## L12 cerium trialuminide
PET-OMat-S (machine-learned potential) results
enthalpy of formation: -0.35 eV/atom

## phenacite-type trigermanium tetranitride, (0001) facet, d_slab = 4.6 Å
r²SCAN results
calculated band gap: 0.74 eV

## ZrTa2C3 (P-3m1), (10-10) facet, d_slab = 11.0 Å
GGA-PBEsol results
E_vac − EF: 4.44 eV

## InGa4AsP4 (I-4)
GGA-PBEsol results
hole effective mass mh* harmonically averaged over directions: 0.169 m_e
E_mix (ref. InGa4As5 and InGa4P5, both I-4): 1.623 meV atom⁻¹

## Al4Sb3As (P-43m)
B3PW91 results
calculated band gap: 1.87 eV

## rhombohedral sodium hexafluoroarsenate(V) (R-3), Mo(As) center, 1 out of 4
r2SCAN+rVV10 results
total spin moment per cell: 1 μB
maximum local spin moment: 0.868 μB

## Li2CrO3 (Cc)
GGA-PBE results
DOS within ~0.4 eV of EF: 0.372 states/eV per atom
spin polarization near the Fermi level: 99.91 %
maximum local spin moment: 1.681 μB

## Ni6AlSi (P4/mmm)
SevenNet-0 (machine-learned potential) results
volume: 11.0 Å3/atom

## α-calcium metal, (110) facet, d_slab = 5.9 Å
GGA-PBEsol results
DOS within ~0.2 eV of EF: 1.559 states/eV per atom

## InScO3 (R3c), (11-20) facet, d_slab = 5.4 Å
r²SCAN results
E_vac − E_CBM: 3.50 eV

## elemental tantalum, (001)-cut slab, around 13 Å in thickness
GGA-PBEsol results
DOS within ~0.2 eV of EF: 0.962 states/eV per atom

## SnSi4C5 (R3m), As(C) center (site 4 of 5), 1 out of 15
GGA-PBE results
a: 3.241 Å
lattice constant c: 40.04 Å
mean dopant–neighbour distance over the 4 closest atoms: 2.290 Å
per-atom volume change ΔV/V0: 4.658 %

## InTe, sheet
GGA-PBEsol results
E_vac − E_CBM: 3.81 eV

## Bi4Se4I3Br (Pm)
MS2 results
hole effective mass mh* harmonically averaged over directions: 1.530 m_e

## MgZn2S2Se (P3m1), (11-20) surface, 7.8 Å film
PBE0@PBE results
ionization potential (IP): 7.17 eV

## D022-TiGa3
SevenNet-l3i5 (machine-learned potential) results
volume: 15.9 Å3/atom
lab value: volume = 15.67 Å³/atom (diffraction)